Calculated properties

When Ti(In) (site 1 of 2) in tetragonal Al₃In₄N₇ (space group I4̄m2) (12.5% Ti-doped) is calculated with SCAN+rVV10, the theoretical largest energy gap near the Fermi level is 1.381 eV and the theoretical E_LUMO − E_HOMO is 0.000 eV. When Cr(Ta) in cubic potassium tantalum oxide (12.5% Cr-doped) is calculated with HSE, the theoretical largest energy gap near the Fermi level is 1.909 eV, the theoretical E_LUMO − E_HOMO is 1.909 eV, the net spin magnetic moment per cell is 1 Bohr magnetons and the largest single-site spin moment (m_max) is 1.054 Bohr magnetons. In the lab, undoped KTaO3 (Pm-3m) shows a band gap of 3.6 eV (powder, diffuse reflectance absorption spectroscopy). We ran DD-RSH-CAM on orthorhombic PbRb₂O₃ (space group Pnma) and found that its theoretical largest energy gap near the Fermi level is 4.232 eV and its theoretical E_LUMO − E_HOMO is 4.232 eV. We ran r²SCAN on Sn substituting for Ge in chalcopyrite ZnGeP2 (space group I-42d) (1 in 16) and found that its theoretical largest energy gap near the Fermi level is 1.431 eV and its theoretical E_LUMO − E_HOMO is 1.431 eV. As measured, undoped ZnGeP2 (chalcopyrite, I-42d) has a band gap of 2.1 eV. We ran LDA on a neutral Sn interstitial in Cd6SnO8 (space group Fm-3m) (30-atom cell) and found that its theoretical largest energy gap near the Fermi level is 0.481 eV and its theoretical E_LUMO − E_HOMO is 0.000 eV. We ran HISS on Cd(Hg) (site 1 of 2) in tetragonal ordered Mg₀.₂₅Hg₀.₇₅Te (space group I4̄2m) (1 out of 12) and found that its theoretical largest energy gap near the Fermi level is 1.177 eV and its theoretical E_LUMO − E_HOMO is 1.177 eV. When Ge(Ga) in cubic GaRbFr₂F₆ (space group Fm3̄m) (1 out of 4) is calculated with HSE, the theoretical largest energy gap near the Fermi level is 5.157 eV, the theoretical E_LUMO − E_HOMO is 1.398 eV, the net spin magnetic moment per cell is 1 Bohr magnetons and the largest single-site spin moment (m_max) is 0.311 Bohr magnetons. When orthorhombic ZnSiN2 (space group Pna21) is calculated with DD-RSH-CAM, the theoretical largest energy gap near the Fermi level is 5.609 eV and the theoretical E_LUMO − E_HOMO is 5.609 eV. We ran r²SCAN on Ag2CdGeS4 (space group I-42m) and found that its theoretical largest energy gap near the Fermi level is 0.955 eV and its theoretical E_LUMO − E_HOMO is 0.955 eV. When Ag2CdGeS4 (Pna21) is measured, the optical gap is 2.32 eV (at an unstated temperature, by diffuse reflectance spectroscopy). We ran HSE on S(O) in monoclinic WCs₂O₂F₄ (space group C2/m) (1 out of 8) and found that its theoretical largest energy gap near the Fermi level is 3.201 eV and its theoretical E_LUMO − E_HOMO is 3.201 eV. We ran HSE on Sn(Si) in high-temperature barium metasilicate (1 out of 8) and found that its theoretical largest energy gap near the Fermi level is 5.184 eV and its theoretical E_LUMO − E_HOMO is 5.184 eV. We ran LDA on neutral Zn(Te) (site 1 of 2) in monoclinic Zn₇S₅Te₂ (space group Cm) (supercell of 28 atoms) and found that its theoretical largest energy gap near the Fermi level is 0.356 eV and its theoretical E_LUMO − E_HOMO is 0.356 eV.